Formula & Symmetry & System & Theory & Remark & Result & lab value \\
\hline
L12 GaFe3 & - & - & r2SCAN & - & volume 12.1 Å³/atom & volume 12.67 Å³/atom (diffraction) \\
orthorhombic CuPtCo & #44 & - & MACE-MPA-0 (machine-learned potential) & - & lowest optical phonon at the zone centre (negative if imaginary) 115.5 cm⁻¹ & - \\
hexagonal AlScCO & #186 & - & PBEsol & - & volume 11.5 Å³/atom & AlScCO (R-3m): volume 11.55 Å³/atom (293 K, diffraction) \\
tetragonal Ni2Co4ScLaC2 & #139 & - & r2SCAN & - & density 7.854 g/cm³; mean distance to the nearest neighbour 2.098 Å; lattice constant a 5.436 Å; lattice constant c 8.028 Å; mean distance from Sc to its 12 nearest neighbours 2.759 Å; mean distance from La to its 12 nearest neighbours 2.759 Å & - \\
Ga2O3 & Pbcn & +1% biaxial strain in the (010) plane & HSE06 & - & calculated smallest direct gap 4.396 eV; energy relative to the unstrained cell 2.451 meV/atom; mean in-plane stress, positive in tension 4.117 GPa & unstrained Ga2O3 (β, C2/m): smallest direct gap 4.9 eV (ARPES) \\
ScKS2 & R-3m & - & LDA & - & calculated band gap 1.45 eV & - \\
rhombohedral Zn2BeMgSe4 & #160 & in the MgBeZn2S4 lattice & r2SCAN & - & lowest optical phonon at the zone centre (negative if imaginary) 19.93 cm⁻¹ & - \\
Cs2AgCl & R3m & - & PBEsol & - & lowest optical phonon at the zone centre (negative if imaginary) 41.67 cm⁻¹; mean electronic relative permittivity 3.791; long-wavelength refractive index (mean over directions) 1.947 & - \\
monoclinic Zn2PdNiRh2Ca4 & #8 & - & HSEsol & - & volume 19.7 Å³/atom & - \\
tetragonal In2VNb5 & #139 & - & MACE-MPA-0 (machine-learned potential) & - & transverse speed of sound in a polycrystal 2.366 km/s; elastic Debye temperature 298.4 K & - \\
tetragonal AuKTe2 & #127 & - & PBEsol & - & bulk modulus 20 GPa & - \\
tetragonal CdZn2BeS4 & #111 & - & r2SCAN & - & density 4.055 g/cm³; mean distance to the nearest neighbour 2.246 Å; lattice constant a 5.414 Å; lattice constant c 5.314 Å; mean distance from Cd to its 4 nearest neighbours 2.491 Å; mean distance from Zn to its 4 nearest neighbours 2.349 Å & - \\
ScCdNi4 & F-43m & - & HSE06 & without LO-TO splitting & top optical phonon 341 cm-1 & - \\
orthorhombic IrAsTe & #31 & +1% equibiaxial strain in (100) & r2SCAN & - & lattice constant a 3.913 Å; lattice constant b 5.117 Å; lattice constant c 6.272 Å; density 10.44 g/cm³; mean distance to the nearest neighbour 2.552 Å; shortest distance from As to its first shell of neighbours 2.506 Å & unstrained IrAsTe (pyrite-type derivative): density 11.19 g/cm³ (298 K, X-ray density) \\
rhombohedral Al2GaIn2Sb5 & #160 & pressure: 1 GPa & HSE06 & - & calculated band gap 0.61 eV & - \\
tetragonal ordered PtSe0.75S0.25 & #121 & - & LDA & doubtful: the gap is so narrow that the bands may be crossed or inverted & calculated band gap 0.12 eV & - \\
rhombohedral Sc3YC2 & #166 & - & SCAN & doubtful: it includes the strain energy of another functional's geometry & energy of mixing from Y2C and Sc2C in the R-3m structure 20.00 meV/atom & - \\
hexagonal Ta4C2PS & #187 & - & SevenNet-l3i5 (machine-learned potential) & - & elastic constant C44 40.30 GPa; Poisson's ratio (Hill average) 0.379; longitudinal speed of sound in a polycrystal 4.680 km/s; transverse speed of sound in a polycrystal 2.063 km/s; elastic Debye temperature 289.2 K & - \\
3C-SiC & F-43m & -0.5% biaxial strain in the (111) plane & r2SCAN & - & volume 10.2 Å³/atom & unstrained SiC (F-43m): volume 10.35 Å³/atom (diffraction) \\
tetragonal InZrLu2 & #123 & - & PBEsol & - & calculated band gap 0.00 eV & - \\
hexagonal ZnNb2C & #194 & (10-10) in-plane biaxial strain of +2%, no out-of-plane cell relaxation & PBEsol & - & lowest optical phonon at the zone centre (negative if imaginary) 63.85 cm⁻¹ & - \\
monoclinic HgZn4MgO6 & #5 & - & MACE-MPA-0 (machine-learned potential) & - & volume 11.0 Å³/atom & - \\
cubic AuRhNb6 & #200 & - & r2SCAN & - & density 10.25 g/cm³; mean distance to the nearest neighbour 2.632 Å; lattice constant a 5.179 Å; mean distance from Rh to its 12 nearest neighbours 2.885 Å; mean distance from Au to its 12 nearest neighbours 2.905 Å & - \\
trigonal ZnHgMg4Te6 & #156 & - & B3LYP & - & calculated band gap 1.67 eV & - \\
In3Al2P2As3 & R3m & - & HISS & - & calculated smallest direct gap 1.882 eV; hole mass (harmonic mean over directions) 0.222 m_e & - \\
orthorhombic Al4AuPt5Ca2 & #65 & +0.75% uniaxial deformation along [001] & PBEsol & - & volume 17.7 Å³/atom & - \\
tetragonal Mn2Sr2OSe2F2 & #139 & pressure: 12 GPa & r2SCAN & doubtful: two programs disagree under PBEsol & lattice constant c 16.92 Å & - \\
zinc blende beryllium monoxide & - & - & HSE06 & - & calculated band gap 8.66 eV & BeO (wurtzite, P63mc): band gap 10.6 eV \\
GaTi3C2 MAX phase & - & - & HSE06 & - & density of states within about 0.4 eV of the Fermi level 0.220 states/eV per atom; shear modulus (Hill average) 146.2 GPa; Young's modulus (Hill average) 344.3 GPa; elastic constant C11 405.7 GPa; elastic constant C12 87.25 GPa; elastic constant C13 73.89 GPa & - \\
trigonal AgScSe2 & #164 & - & LDA & - & energy of formation -1.11 eV/atom & - \\
Ir5Pt3 & P4/mmm & at 2.5 GPa & PET-MAD-S 1.6 (machine-learned potential) & - & lowest optical phonon at the zone centre (negative if imaginary) 51.18 cm⁻¹ & - \\
orthorhombic ordered Sn0.25Si0.75 & #44 & +1.6% uniaxial deformation along [001] & r2SCAN+rVV10 & - & volume 23.4 Å³/atom & - \\